Calculated properties

[r²SCAN+U] iron(III) tantalate (FeTaO4) (I4_1md, No. 109): rigidity modulus = 104 GPa, Young modulus = 271 GPa
[r2SCAN] hafnium titanate (HfTiO4) (P2_12_12, No. 18): rigidity modulus = 90 GPa, Young modulus = 238 GPa
[r²SCAN+rVV10] RbTe4 (P21/c): rigidity modulus = 8 GPa, Young modulus = 20 GPa
[r²SCAN+rVV10] rock-salt lead(II) selenide: rigidity modulus = 30.6 GPa, Young modulus = 77 GPa [measured: shear modulus = 26.2 GPa (isotropic average of measured elastic constants), Young's modulus = 64.3 GPa (polycrystal, PECS sintered, resonant ultrasound spectroscopy)]
[r2SCAN] Ir12Y2Si7 (P-3, No. 147): rigidity modulus = 120 GPa, Young modulus = 310 GPa
[r2SCAN] Co4Fe3Si (P4/mmm, No. 123): rigidity modulus = 120 GPa, Young modulus = 303 GPa
[r2SCAN] ZrBi12O20 (I23, No. 197): rigidity modulus = 32.5 GPa, Young modulus = 82 GPa
[r2SCAN] K2Mg3F8 (C2/m): rigidity modulus = 20 GPa, Young modulus = 53 GPa